Simulation summary

HfTi2N3 in P2/m, S substituting for N (site 4 of 4), 1 in 12 | GGA-PBEsol | density of states within about 0.4 eV of the Fermi level 0.418 states/eV per atom
(100)-oriented tetragonal zirconium oxide sulfide surface, 7.2 Å film | GGA-PBE | ionization energy 5.90 eV
FeCo2Ni in P3m1, neutral Ni vacancy, 36-atom cell, from the pure elements | r²SCAN | formation energy 1.97 eV
MgCl2 (magnesium dichloride) in Pmma, No. 51, 2D form, 1 layer | rev-vdW-DF2 | ionization energy 7.70 eV
(010)-oriented ordered Mg0.25Zn0.75O surface in Cm, No. 8, 6.5 Å film | LDA | calculated band gap 1.98 eV; vs expt.: Mg0.25Zn0.75O (alloy, wurtzite, P63mc): band gap 3.8 eV (film, 300 K, optical absorption)
TiAs (titanium monoarsenide) in P63/mmc, No. 194, (11-20) face, 5.4 Å film | r²SCAN (remark: doubtful: it includes the strain energy of another functional's geometry) | surface energy 1.51 J/m2
B2 CoFe in Pm-3m, (110) surface, 9.9 Å film | GGA-PBEsol | net magnetic moment 2.24 μB/atom
Na2LiGaAs2 in Cmce, No. 64, Si_As (site 1 of 2), 1 in 8 | GGA-PBE | lattice constant a 12.14 Å | lattice constant b 14.28 Å | lattice constant c 5.907 Å | mean distance from the doped site to its 4 nearest neighbours 2.616 Å | change in volume per atom 0.127 %
ZrTa2C3 in C2/m, No. 12, Sc_Zr, 25% Sc | revPBE | density of states within about 0.4 eV of the Fermi level 0.269 states/eV per atom
Cs2NaBiF6 in P4/mmm, neutral F vacancy (6-fold site), 30-atom cell, from the pure elements | GGA-PBEsol | formation energy 4.84 eV
ordered NaZn0.75Hg0.25As in I-42m, No. 121 | r²SCAN | hole mass (harmonic mean over directions) 0.155 m_e | energy of mixing from NaZnAs and NaHgAs in the P4/nmm structure 12.09 meV/atom
(100)-oriented RuNiGe2 surface in P21, No. 4, 14.3 Å film | PBE+rVV10L | work function 4.48 eV
(10-10)-oriented wurtzite carborundum surface, 5.4 Å film, hydrogen-capped | LDA | electron affinity 1.61 eV
SiGe5N8 in Pm, B substituting for Ge (site 3 of 5), 1 in 10 | PET-OMat-S+D3(BJ) (machine-learned potential) | substitution energy 0.11 eV
BaCdOSe in Pm, No. 6 | GGA-PBE | mean distance from Cd to its nearest neighbour 2.208 Å
TiSnS2Se2 in Cm, sheet, 1 layer | PBE+D3(BJ) | calculated band gap 0.00 eV